Simulation summary

With optB88-vdW+U, we obtain for C₅H₁₂Cl₂N₄OZn (space group P-1, triclinic) (at 3 GPa) an electron effective mass of 2.58 mₑ. With LDA, we obtain for TiMn₂Fe₅ (space group I4/mmm, tetragonal) (at 10 GPa) a magnetization M of 0.30 μB per atom. Calculations on PbCd₆S₇ (space group R3m, rhombohedral) with HSE yield a calculated VBM–CBM gap of 2.10 eV. As measured, GaS (P63/mmc) has a smallest direct gap of 3.05 eV. With HSE06+D3(BJ), we obtain for GaS (gallium(II) sulfide) (space group Cmcm, orthorhombic) a calculated lowest direct bandgap of 2.647 eV and a directional harmonic mean hole mass ⟨1/mh*⟩⁻¹ of 0.448 mₑ.